In2S3 (Fddd) / B3PW91 / theoretical widest band gap in the vicinity of the Fermi level: 2.203 eV / theoretical ε(lowest unoccupied) − ε(highest occupied): 2.203 eV; vs lab value: In2S3 (β, I41/amd): band gap = 2.0 eV
Cs3ClBr2 (P-3m1), neutral Br-on-Cl antisite, 24-atom cell / evGW0@r2SCAN / theoretical widest band gap in the vicinity of the Fermi level: 7.326 eV / theoretical ε(lowest unoccupied) − ε(highest occupied): 7.326 eV
YVO4 (I41/amd), Cd substituting for V, 1 in 6 / DD-r2SCANH (remark: doubtful) / theoretical widest band gap in the vicinity of the Fermi level: 2.720 eV; vs lab value: undoped YVO4 (zircon, I41/amd): band gap = 3.8 eV (single crystal, optical absorption and reflectance)
wolframite TaInO4 (#13), point defect Zn_In, 25% Zn / DFT-LDA / theoretical widest band gap in the vicinity of the Fermi level: 3.491 eV / theoretical ε(lowest unoccupied) − ε(highest occupied): 0.000 eV
Ta2ZnO6 (#136) / RS-DDH / theoretical widest band gap in the vicinity of the Fermi level: 4.835 eV / theoretical ε(lowest unoccupied) − ε(highest occupied): 4.835 eV; vs lab value: Ta2ZnO6 (Pbcn): band gap = 4.36 eV
Hg4Cd2Se3Te3 (#8), point defect Se_Te^{0} (next to 1 Cd and 3 Hg), 36-atom cell / HSE12s / theoretical widest band gap in the vicinity of the Fermi level: 0.366 eV / theoretical ε(lowest unoccupied) − ε(highest occupied): 0.366 eV
BiAgLi2Cl6 (#146) / r2SCAN+rVV10 / theoretical widest band gap in the vicinity of the Fermi level: 3.360 eV / theoretical ε(lowest unoccupied) − ε(highest occupied): 3.360 eV
Ba3V2O8 (R-3m), Mg substituting for V, 1 in 4 / HSE / theoretical widest band gap in the vicinity of the Fermi level: 2.113 eV / theoretical ε(lowest unoccupied) − ε(highest occupied): 1.903 eV / total spin magnetic moment of the cell: 3 μB / maximum atom-resolved spin moment: 0.834 μB; vs lab value: undoped Ba3V2O8 (rhombohedral, R-3m): optical gap = 4.0 eV (fundamental absorption boundary, optical absorption)
Rb2TeO4 (#139), point defect Ar_i^{0}, 35-atom cell / B3PW91 / theoretical widest band gap in the vicinity of the Fermi level: 3.175 eV / theoretical ε(lowest unoccupied) − ε(highest occupied): 3.175 eV
zinc-blende InP (#216), point defect Se_In, 1 in 16 / DSH / theoretical widest band gap in the vicinity of the Fermi level: 0.869 eV / theoretical ε(lowest unoccupied) − ε(highest occupied): 0.000 eV / total spin magnetic moment of the cell: 1 μB / maximum atom-resolved spin moment: 0.244 μB; vs lab value: undoped InP (zinc blende, F-43m): band gap = 1.34 eV (300 K)
MoNa5NO4 (#63) / r²SCAN / theoretical widest band gap in the vicinity of the Fermi level: 2.961 eV / theoretical ε(lowest unoccupied) − ε(highest occupied): 2.961 eV
Li4SSe (#123), point defect Se_S^{0}, 48-atom cell / GGA-PBEsol / theoretical widest band gap in the vicinity of the Fermi level: 2.799 eV / theoretical ε(lowest unoccupied) − ε(highest occupied): 2.799 eV
RhCs4O4 (#87), point defect F_O, 1 in 16 / HISS (remark: not the ground state) / theoretical widest band gap in the vicinity of the Fermi level: 2.417 eV / theoretical ε(lowest unoccupied) − ε(highest occupied): 2.417 eV / total spin magnetic moment of the cell: 9 μB / maximum atom-resolved spin moment: 1.645 μB
TiHf3Pb4O12 (#6) / optB88-vdW / theoretical widest band gap in the vicinity of the Fermi level: 2.935 eV / theoretical ε(lowest unoccupied) − ε(highest occupied): 2.935 eV
post-perovskite CoNaF3, point defect O_F (site 1 of 2), 1 in 18 / HSE / theoretical widest band gap in the vicinity of the Fermi level: 2.214 eV / theoretical ε(lowest unoccupied) − ε(highest occupied): 2.214 eV / total spin magnetic moment of the cell: 19 μB / maximum atom-resolved spin moment: 2.841 μB
antiperovskite SnCa3O (#221), point defect As_Sn, 1 in 8 / HSE / theoretical widest band gap in the vicinity of the Fermi level: 0.218 eV / maximum atom-resolved spin moment: 0.015 μB